Computed values

hybrid DFT (HSE06) gives the (11-20) surface of Ba2PtNi (R3m) (8.6 Å film) a calculated band gap of 0.00 eV.
hybrid DFT (HSE06) gives the (101) facet of TlSe-type InTe2Tl (I4/mcm) (10.8 Å thick layer) an electron affinity of 3.87 eV.
r2SCAN+D3(BJ) gives CaAgTeI (C2/m) a hole mass (harmonic mean over directions) of 0.561 m_e.
N12 gives the (010) facet of PdAu4Al intermetallic (Amm2) (6.0 Å thick layer) (remark: doubtful: it includes the strain energy of another functional's geometry) a surface energy of 1.20 J/m2.
MACE-MPA-0 (machine-learned potential) predicts that Cu2InSb (copper indium antimonide) (Pmc21) has a volume of 18.8 Å³/atom.
MACE-MPA-0 (machine-learned potential) gives gallium-site cadmium (site 2 of 3) in ordered In0.5Ga0.375Al0.125Sb (Cm) (1-in-6 replacement) a substitution energy of 0.18 eV.
DFT (r2SCAN) gives As2Ga3N (C2221) a lattice constant a of 5.309 Å, a lattice constant b of 15.54 Å and a lattice constant c of 5.278 Å.
DFT-PBEsol predicts that ordered Cs2Zn0.5Cd0.5SbH (Pm) has a calculated band gap of 1.29 eV.
Experimentally, bulk SnGeS3 (P21/c) has a band gap of 2.23 eV. HSE06@PBE gives a sheet of SnGeS3 (P21/c) (1 layer) a calculated smallest direct gap of 2.691 eV.
RS-DDH gives tellurium-site chromium (site 3 of 3) in alpha-As2Te3 (1-in-18 replacement) a largest spin moment on one atom of 3.488 μB.
optB88-vdW predicts that a neutral Al vacancy (8-fold site) in RuCu2Al3 (P4/mmm) (24-atom cell, from the pure elements) (remark: doubtful: it includes the strain energy of another functional's geometry) has a formation energy of 0.84 eV.
DFT-PBEsol predicts that a (100) film of Cu8Al (about 8 Å thick ({110} on the underlying cubic axes), with Ni for the outermost Cu) has a work function of 4.67 eV.
MACE-MPA-0 (machine-learned potential) predicts that Ca2Ir2GaSi (P4mm) has a volume of 20.5 Å³/atom.
Experimentally, Sb2SnZn (I-42d) has a longitudinal speed of sound of 4.03 km/s (corrected for porosity, at room temperature, by ultrasonic pulse echo, on a sintered polycrystal of 85% density), a transverse speed of sound of 2.3 km/s (corrected for porosity, at room temperature, by ultrasonic pulse echo, on a sintered polycrystal of 85% density) and a Debye temperature of 243 K (polycrystal, from elastic constants, from pulse-echo speeds of sound extrapolated to zero porosity). GAM gives chalcopyrite-type Sb2SnZn an elastic constant C44 of 26.92 GPa, a Poisson's ratio (Hill average) of 0.231, a longitudinal speed of sound in a polycrystal of 3.463 km/s, a transverse speed of sound in a polycrystal of 2.047 km/s and an elastic Debye temperature of 207.1 K.
HISS gives Cu substituting for Mo in 2H-MoTe2 (P63/mmc) (1 in 8) (remark: doubtful) a net spin moment of the cell of 1 μB and a largest spin moment on one atom of 1.154 μB.
optB88-vdW predicts that magnesium-site scandium in MgNbOsGa intermetallic (F-43m) (1-in-8 replacement) (remark: doubtful) has a net spin moment of the cell of 0.397 μB and a largest spin moment on one atom of 0.103 μB.
PET-MAD-S 1.6 (machine-learned potential) predicts that silver-site magnesium in Pd5AgSi (palladium silver silicide) (P4/mmm) (1-in-4 replacement) has a substitution energy of -1.89 eV.
MS0 predicts that tellurium-site iodine (4-fold site) in ClInK6Te4 (P63mc) (1-in-8 replacement) has a net spin moment of the cell of 1 μB and a largest spin moment on one atom of 0.242 μB.
WC gives a neutral strontium monovacancy in ordered SrAg2Sb0.5As1.5 (P-4m2) (30-site supercell, all Δμ = 0 relative to the elemental phases) (remark: doubtful: it includes the strain energy of another functional's geometry) a formation energy of 4.30 eV.
PET-OMat-S (machine-learned potential) gives HfMn intermetallic (Fd-3m) a formation energy of -0.20 eV/atom.
MACE-MPA-0 (machine-learned potential) gives Rh2In2Sn intermetallic (P4/mbm) a bulk modulus of 106 GPa.
r2SCAN+rVV10 predicts that V substituting for S (4-fold site) in MgS2O7 (P-1) (1 in 8) has a net spin moment of the cell of 1 μB and a largest spin moment on one atom of 0.610 μB.
DFT-PBEsol predicts that a neutral iodine monovacancy (next to 2 Ge) in Cs2GeI4 (I4/mmm) (cell size N_atoms = 35) (remark: doubtful) has a net spin moment of the cell of 0.340 μB and a largest spin moment on one atom of 0.049 μB.
DFT (r2SCAN) predicts that the (010) facet of CdPb3SeTe3 (Amm2) (22.0 Å thick layer) (remark: doubtful: the cell's symmetry or starting geometry may have kept it from a lower structure) has a surface energy of 0.40 J/m2.
WC predicts that the (100) facet of Ba2MgP2 (barium magnesium phosphide) (Cmc21) (8.9 Å thick layer) has an electron affinity of 1.82 eV.
DFT-PBEsol predicts that indium-site lead in ordered Mg2.5Zn0.5In (C2/m) (1-in-8 replacement) has a substitution energy of 0.18 eV.
hybrid DFT (HSE06) predicts that the (10-10) facet of CaMgSc2Zn4 intermetallic (R-3m) (5.4 Å thick layer) has a density of states within about 0.2 eV of the Fermi level of 0.412 states/eV per atom.
DFT (r2SCAN) gives As8Ga6In3Te (Cm) (near configuration) (remark: doubtful) an interaction energy of the pair (negative for attraction) of 0.313 eV.
vdW-DF2 predicts that the (101) facet of BaCo2N2 (barium cobalt nitride) (I4/mcm) (7.5 Å thick layer) has a work function of 3.75 eV.
PET-OMat-S (machine-learned potential) predicts that Ag2Cd2Ga2TeSe5 (P1) has a formation energy of -0.47 eV/atom.
hybrid DFT (HSE06) gives a neutral phosphorus monovacancy (site 1 of 3) in ordered InP0.375As0.5Sb0.125 (R3m) (cell size N_atoms = 48) a calculated gap between filled and empty levels of 0.000 eV.
hybrid DFT (HSE06) gives a neutral oxygen monovacancy (1-fold site) in ordered Rb0.5K0.5IO3 (Pm) (30-site supercell, all Δμ = 0 relative to the elemental phases) (remark: doubtful: two programs disagree under PBEsol) a formation energy of 1.47 eV.